{"compound": "GeSi2O6", "space_group": "C2, no. 5", "system": "+1% biaxial strain in the (001) plane", "method": "DFT-PBEsol", "theoretical lowest direct band-gap energy E_dir [eV]": 4.831}
{"compound": "hafnium dioxide", "space_group": "P21/c, no. 14", "system": "on the lattice of TiO2", "method": "HSEsol", "theoretical lowest direct band-gap energy E_dir [eV]": 6.250, "experiment": "unstrained HfO2 (monoclinic, P21/c): smallest direct gap = 5.61 eV (powder, 300 K, diffuse reflectance)"}
{"compound": "anatase (titania)", "system": "-3% biaxial strain in the (110) plane", "method": "DFT-PBEsol", "theoretical lowest direct band-gap energy E_dir [eV]": 2.272, "experiment": "unstrained TiO2 (anatase, I41/amd): smallest direct gap = 3.98 eV (experiment quoted from earlier work)"}
{"compound": "Pb2TeSe", "system": "sheet", "method": "DFT-r2SCAN", "theoretical lowest direct band-gap energy E_dir [eV]": 1.368}
{"compound": "GaB7N8", "space_group": "Imm2", "system": "at 1 GPa", "method": "GFN1-xTB (tight binding)", "theoretical lowest direct band-gap energy E_dir [eV]": 1.220}
{"compound": "zirconium tin oxide (ZrSnO4)", "space_group": "Pnc2, no. 30", "method": "DFT (LDA)", "theoretical lowest direct band-gap energy E_dir [eV]": 2.906}
{"compound": "AlBNAs", "space_group": "R3m, no. 160", "system": "-2.25% biaxial strain in the (0001) plane, other dimensions held", "method": "DFT-r2SCAN", "theoretical lowest direct band-gap energy E_dir [eV]": 1.086}
{"compound": "In2SeS", "space_group": "R3m", "method": "optB88-vdW", "theoretical lowest direct band-gap energy E_dir [eV]": 0.296}
{"compound": "strontium titanium oxide", "space_group": "R3m, no. 160", "system": "on the lattice of BaTiO3", "method": "GW (G0W0@PBE)", "theoretical lowest direct band-gap energy E_dir [eV]": 5.201, "experiment": "unstrained SrTiO3 (Pm-3m): smallest direct gap = 3.74 eV (photoelectrolysis quantum efficiency)"}
{"compound": "Sb2WO6", "space_group": "Aea2", "method": "DFT-PBEsol", "theoretical lowest direct band-gap energy E_dir [eV]": 1.176, "experiment": "Sb2WO6 (P-1): band gap = 2.38 eV (nanostructure, UV-vis absorption edge of a suspension)"}
{"compound": "ordered In0.75Ga0.25Se0.75S0.25", "space_group": "P3m1, no. 156", "system": "at 1 GPa", "method": "HSEsol", "theoretical lowest direct band-gap energy E_dir [eV]": 1.226}
{"compound": "sinoite (disilicon dinitride oxide)", "system": "-1% biaxial strain in the (010) plane", "method": "DFT-HSE06", "theoretical lowest direct band-gap energy E_dir [eV]": 6.759}
{"compound": "gold copper chloride (AuCu5Cl6)", "space_group": "R3, no. 146", "method": "GFN1-xTB (tight binding)", "theoretical lowest direct band-gap energy E_dir [eV]": 0.978}
{"compound": "fluorite calcium difluoride", "method": "GW (G0W0@PBE)", "theoretical lowest direct band-gap energy E_dir [eV]": 11.30, "experiment": "smallest direct gap = 12.1 eV (far-UV reflectance)"}
{"compound": "lithium niobite (LiNbO2)", "method": "LDA (VWN)", "theoretical lowest direct band-gap energy E_dir [eV]": 1.647}
{"compound": "tin(IV) nitride", "space_group": "I-43d, no. 220", "method": "DFT-PBEsol", "theoretical lowest direct band-gap energy E_dir [eV]": 0.295, "experiment": "Sn3N4 (γ, spinel, Fd-3m): band gap = 1.55 eV"}